Computed values

LaRhP (I4₁md), (110) facet, 5.8 Å slab by r2SCAN+SOC → calculated energy band gap 0.0 eV [expt.: bulk LaRhP (I41md): band gap 0 eV (a metal, no gap)]
K₃ScH₂F₄ (C2/m) by LDA → calculated energy band gap 3.5 eV
CaNi₂Cu₄ (I4/mmm), (101) facet, 11.3 Å slab by HSE12 → calculated energy band gap 0.0 eV
Mg2ZnCd3SeSTe4 (Cm) by SG4 → calculated energy band gap 1.0 eV
tungsten sulfoselenide (C2/m) by OFR2 → calculated energy band gap 1.1 eV [expt.: WSeS (P3m1): optical gap 1.9 eV (film, 1 layer, 0 K, photoluminescence)]
Sr4SiGe3F4 (Pm) by LDA → calculated energy band gap 0.5 eV
Pd₂In₃ (P3̄m1), (112̄0) facet, 4.5 Å slab by HSE06 → calculated energy band gap 0.0 eV
magnesium sulfate (I4̄), (100) facet, 10.4 Å slab by r2SCAN → calculated energy band gap 5.6 eV
LiAl₂In₃S₄Se₄ (P4̄) by PBEsol0 → calculated energy band gap 3.1 eV
ZrAgAl, (100) slab, roughly 11 Å in thickness, outermost Ag sites occupied by Cu by HSE06 → calculated energy band gap 0.0 eV
HfFe₄Ge₂ (P4₂/mnm), (100) facet, 10.4 Å slab by HSE12s → calculated energy band gap 0.0 eV
Tl2ZrBr6 (C2/m), (001) surface, 12.2 Å film by HSE06 → calculated energy band gap 3.7 eV
Ir₂O₂F₃ (C2/c), (001) facet, 10.8 Å slab by HSE06 → calculated energy band gap 0.0 eV
Os₂B₃ (P6₃/mmc), (101̄0) facet, 10.1 Å slab by r2SCAN → calculated energy band gap 0.0 eV
Rh₂CuAl (Fm3̄m), (110) facet, 8.3 Å slab by HSE06 → calculated energy band gap 0.0 eV
Ti₂PBi (P6₃/mmc), (112̄0) facet, 7.3 Å slab by r2SCAN+SOC → calculated energy band gap 0.0 eV
Ca3PtAl3Sn2 (P-62m) by LDA → calculated energy band gap 0.0 eV
Li2MnTeO6 (C2), (100) surface, 4.7 Å film by HSE06 → calculated energy band gap 2.8 eV
CdSbP (C2) by HISS → calculated energy band gap 1.0 eV
ScNi₂Al₂ (P4/nmm), (100) facet, 5.7 Å slab by HSE06 → calculated energy band gap 0.0 eV
CaIrInGa₂Al (Pmma), (001) facet, 21.3 Å slab by optB88-vdW → calculated energy band gap 0.0 eV
ZrTeSe (Cm) by PBEsol → calculated energy band gap 0.0 eV
Ba₂ZnNAs (P2₁/m), (010) facet, 4.1 Å slab by HISS → calculated energy band gap 1.5 eV
InAl₃P₂Sb₂ (R3m), (112̄0) facet, 10.5 Å slab by PBEsol → calculated energy band gap 0.6 eV
ScZr4N5 (I4/m), (110) surface, 20.3 Å film by HSE06 → calculated energy band gap 0.0 eV
wurtzite MgS (P63mc), (11-20) surface, 6.0 Å film by HSE06 → calculated energy band gap 4.3 eV
Ti₃GaN (P4/mbm), (100) facet, 14.1 Å slab by HSE06 → calculated energy band gap 0.0 eV
Ba4SbAs3 (P1) by vdW-DF-cx → calculated energy band gap 0.0 eV
Rb₂PdF₃Br (Amm2) by HSE06 → calculated energy band gap 3.2 eV
ordered Cd₀.₈Zn₀.₂Se (R3m), (112̄0) facet, 8.5 Å slab by HSE06 → calculated energy band gap 2.3 eV
RbSnCl2I (P21/m), (001) surface, 8.2 Å film by HSE06 → calculated energy band gap 3.0 eV
Y₂AlFeI₂ (Cm) by LDA → calculated energy band gap 0.0 eV